Calculated properties

Y2GaAl (space group P4/mmm) by GGA-PBEsol -> cell volume per atom 22.3 Å³/atom
ThSi2-type YSi2 (space group I41/amd) by r2SCAN+D3(BJ)-ATM+SOC -> cell volume per atom 18.9 Å³/atom; vs expt.: YSi2 (P6/mmm): volume = 17.71 Å³/atom (diffraction)
In3GaTeS3 (space group Pm) by r²SCAN -> cell volume per atom 26.2 Å³/atom
AgCu3Cl4 (space group I-42m), (001)-plane biaxial strain: +0.8% by MACE-MPA-0+D3(BJ) (machine-learned potential) -> cell volume per atom 20.6 Å³/atom